Simulation summary

orthorhombic SiP2 (Pnma)
functional: DFT (r2SCAN)
formation enthalpy: -0.16 eV per atom

lithium lead mercury telluride Li2PbHgTe4 (I-42m)
functional: r²SCANh
calculated band-gap energy: 0.67 eV

lanthanum cobalt hafnium oxide La2CoHfO6 (P2_1/c)
functional: r²SCAN+U+rVV10
site magnetic moment (max.): 2.63 μB
saturation magnetization: 0.00 T
energy gain of the FM state over the most stable alternative spin configuration: -2 meV per magnetic atom

thorium telluride ThTe3 (P2_1/m)
functional: r²SCAN+D4
mass per unit volume: 7.06 g/cm3
E_hull (compound itself excluded from the hull): -28 meV atom⁻¹
observed: density = 7.44 g/cm³ (monoclinic, X-ray)

Pd2Ag intermetallic (I4/mmm)
functional: DFT (r2SCAN)
magnetization M: 0.00 μB/atom

palladium selenide Pd16Se7 (I-43m), (110)-oriented surface
functional: DFT (r2SCAN)
remark: on the Pd side of (110), nearest to Pd
final-state energy for CH4 dissociation onto adjacent sites (r2SCAN): 0.67 eV

Na4CuAgBi2 intermetallic (C2/m), neutral V_Ag center
functional: r²SCAN+rVV10
change in net magnetic moment per vacancy: 0.96 μB

Rb3HTe (Pm-3m), (110)-oriented surface
functional: r²SCAN+rVV10
semilocal ionisation potential IP = E_vac − EV: 2.49 eV
electron affinity (semilocal DFT): -0.70 eV

gold tin selenide AuSn2Se4 (R-3m)
functional: r²SCAN+rVV10
formation enthalpy: -0.33 eV per atom

Al12Sr8SbO24I (P-43m), (311)-oriented surface
functional: DFT (r2SCAN)
remark: may be polar
E_surf: 1.32 J/m^2

magnesium oxide MgO (I4/m)
functional: r²SCAN+U
volume per atom: 14.1 Å^3/atom
observed: MgO (Fm-3m): volume = 9.34 Å³/atom (diffraction)

potassium vanadium sulfide K3VS4 (Pnma)
functional: r²SCAN+rVV10
formation enthalpy: -1.40 eV per atom

Ti7Al13 (Pmmm)
functional: DFT (r2SCAN)
magnetization M: 0.00 μB/atom

rubidium niobium oxide RbNbO2 (P6_3/mmc)
functional: DFT (r2SCAN)
magnetization M: 0.00 μB/atom

Mo8PdCo7Sr16O48 (P-1)
functional: r²SCAN+U
mass per unit volume: 5.75 g/cm3

MoPo2 (P6_3/mmc)
functional: r²SCAN+rVV10
layer exfoliation energy: 24.5 meV/Å^2
monolayer ionization potential: 4.51 eV
net sheet magnetisation of a free-standing layer: 0 μB per nm²
calculated difference between the minimum direct gap and the fundamental band gap of the freestanding monolayer: 0.00 eV
calculated band gap increase from bulk to freestanding monolayer: 0.28 eV